Q: What does MS2 give for InAlO₃ (space group #221) (lattice fixed to that of LaAlO₃)?
A: The DOS near EF (about ±0.2 eV) is 0.305 states/eV per atom.

Task: estimate the DFT-r2SCAN result for ordered KNa₀.₅Li₀.₅S₀.₅Se₀.₅ (space group #25).
Answer: static εr 9.6

Task: estimate the CHGNet 0.3.0+D3(BJ) (machine-learned potential) result for MgBe5S2Te4 (space group P3m1) (+3% uniaxial strain along [0001]).
Answer: lowest ω_opt(Γ) (< 0 if imaginary) 30.23 cm^-1

Q: What does PET-OMAD-S (machine-learned potential) give for La2AlSi2 (space group Immm)?
A: The volume per atom is 22.5 Å^3/atom.

Task: estimate the DFT-r2SCAN result for GaAl2N3 (space group Cmc21).
Answer: isotropic shear modulus μ (Hill approximation) 126.2 GPa, E_VRH 314.6 GPa, VRH Poisson's ratio 0.246, Vickers hardness predicted by an empirical model 19.06 GPa and polycrystalline longitudinal sound velocity 9.365 km/s

Task: estimate the DFT-PBEsol result for K₃Al₂GaSb₃H₃ (space group #8).
Answer: volume per atom 25.3 Å^3/atom

Q: What does optB88-vdW give for BeZn3SeTe2S (space group Pmm2)?
A: The directional harmonic mean hole mass ⟨1/mh*⟩⁻¹ is 0.251 mₑ and the BeZn₃SeTe₃–BeZn₃SeS₃ mixing energy (Pmm2 endmembers as reference) is 34.31 meV/atom.

Task: estimate the PET-OMAD-S (machine-learned potential) result for ZrNH (space group #216) (remark: without LO-TO splitting).
Answer: highest Γ-point phonon frequency 1151 cm^-1

Task: estimate the PET-MAD-S 1.6+D3(BJ) (machine-learned potential) result for CaMgBiCl (space group #166).
Answer: lowest ω_opt(Γ) (< 0 if imaginary) 50.45 cm^-1

Q: What does DFT-PBEsol give for Na₂WOCl₅ (space group #107)?
A: The DOS near EF (about ±0.2 eV) is 0.366 states/eV per atom.

Q: What does DFT (LDA) give for orthorhombic BeSiN₂ (space group #33)?
A: The theoretical minimum direct energy gap is 5.108 eV.

Q: What does vdW-DF3-opt1 give for Si₉C (space group #160)?
A: The formation energy per atom is 0.18 eV per atom.

Task: estimate the MS2 result for CsBeBrCl₂ (space group #9) (remark: doubtful: it includes the strain energy of another functional's geometry).
Answer: CsBeCl₃–CsBeBr₃ mixing energy (Cmc21 endmembers as reference) 1.014 meV/atom

Q: What does SevenNet-l3i5 (machine-learned potential) give for ordered MoGe₀.₂₅Si₁.₇₅ (space group #25)?
A: The isotropic shear modulus μ (Hill approximation) is 89.05 GPa, the E_VRH is 233.3 GPa, the VRH Poisson's ratio is 0.310, the polycrystalline longitudinal sound velocity is 7.048 km/s, the transverse wave speed cT in a polycrystalline solid is 3.699 km/s and the Debye temperature ΘD from the average sound velocity is 512.5 K.

Q: What does optB88-vdW give for CsZn₄BiAs₂ (space group #123) (1.5 GPa)?
A: The volume per atom is 24.7 Å^3/atom.

Q: What does DFT-r2SCAN give for Tl2SnPbSe3 (space group Cm)?
A: The average distance from the Se site to the atoms in its nearest-neighbour shell is 3.034 angstrom.

Q: What does PBEsol+DMFT give for Rh₄NiAu (space group #123)?
A: The maximum dynamically screened moment of a d shell in the paramagnetic state is 0.229 Bohr magnetons, the max. instantaneous d moment is 1.307 Bohr magnetons and the quasiparticle mass renormalization is 1.354.

Q: What does DFT (LDA) give for PtLi₂In (space group #123) (lattice fixed to that of PtAu₂In)?
A: The theoretical energy band gap is 0.00 eV.

Q: What does PBE0-1/3 give for KBr₂ (space group #12)?
A: The lowest ω_opt(Γ) (< 0 if imaginary) is 29.53 cm^-1.

Task: estimate the AFQMC result for cubic SrF₂ (space group #225).
Answer: volume per atom 16.1 Å^3/atom
Experimentally, it has a volume of 15.54 Å³/atom (diffraction).

Task: estimate the DFT-r2SCAN result for CoPt₂Al₄ (space group #166) (+1.2% (0001) biaxial strain) (remark: without LO-TO splitting).
Answer: highest Γ-point phonon frequency 350 cm^-1

Task: estimate the PET-MAD-S 1.6 (machine-learned potential) result for Cu₂ZnI₄ (space group #121) (+2% uniaxial strain parallel to [100]).
Answer: volume per atom 31.2 Å^3/atom

Task: estimate the HSE12s result for Na2AuCoO4 (space group Cm) (-0.75% biaxial strain in the (100) plane).
Answer: net magnetization 0.00 μ_B/atom

Task: estimate the DFT-PBEsol result for ordered Mg₀.₅Zn₀.₅S₀.₅Se₀.₅ (space group #160) (-0.8% (10-10) biaxial strain).
Answer: strain energy Es 1.062 meV/atom and average in-plane stress (σxx + σyy)/2 (tensile > 0) -0.774 GPa

Task: estimate the DFT-PBEsol result for Rb₂InBiIBr₅ (space group #1).
Answer: formation energy per atom -1.24 eV per atom

Q: What does PBEsol+D3 give for AgIn₅S₄Se₄ (space group #111) (remark: doubtful: it includes the strain energy of another functional's geometry)?
A: The formation energy per atom is -0.51 eV per atom.

Q: What does DFT-r2SCAN give for ordered Ba₀.₅Ca₀.₅AgZn (space group #164)?
A: The lowest ω_opt(Γ) (< 0 if imaginary) is 55.37 cm^-1.

Task: estimate the SevenNet-l3i5 (machine-learned potential) result for Sc₂ZrN₃ (space group #71) (-1% uniaxial strain parallel to [010]).
Answer: strain energy Es 1.445 meV/atom and uniaxial stress (+ tensile, − compressive) -4.009 GPa

Task: estimate the optB88-vdW result for Sr₂ZnN₂ (space group #12).
Answer: theoretical minimum direct energy gap 0.381 eV

Task: estimate the DFT-r2SCAN result for In₂MnMgF₆ (space group #225).
Answer: average electron effective mass 0.43 mₑ

Q: What does DFT-PBEsol give for Sc2AlN3 (space group Cmcm) (remark: without LO-TO splitting)?
A: The highest Γ-point phonon frequency is 653 cm^-1.

Q: What does r²SCAN+rVV10 give for RhNi₂Co₃ (space group #123)?
A: The DOS near EF (about ±0.2 eV) is 0.869 states/eV per atom, the spin polarisation in the vicinity of the Fermi level is -62.64 % and the highest spin magnetic moment among all atomic sites is 2.064 Bohr magnetons.